PBEsol run on NaSc2BiO6 (R3, no. 146), pressure: 16 GPa finished: mean atomic volume = 11 Å³/atom
HSEsol run on omega-phase titanium, uniaxially strained by +1.5% along [0001] finished: mean atomic volume = 17 Å³/atom [observed: unstrained Ti (P63/mmc): volume = 17.64 Å³/atom (diffraction)]
PET-OMAD-S (machine-learned potential) run on Pd2Cu2InSn (I4mm, no. 107), (110) biaxial strain, ε = +0.8% finished: mean atomic volume = 16 Å³/atom
r2SCAN run on Ag2Al (Cmmm, no. 65) finished: mean atomic volume = 16 Å³/atom
PET-OMat-S+D3(BJ) (machine-learned potential) run on In3Ga4P7 (R3m, no. 160) finished: mean atomic volume = 22 Å³/atom
HSE06 run on BaRhAl4Si2 (P4/mmm, no. 123) finished: mean atomic volume = 19 Å³/atom
PET-OMat-S (machine-learned potential) run on Ga4Al2N4SbP (Cm), +3% biaxial strain in the (100) plane finished: mean atomic volume = 16 Å³/atom
SOGGA run on ErSc3In2N6 (P3m1) (remark: doubtful: the cell isn't fully relaxed) finished: mean atomic volume = 12 Å³/atom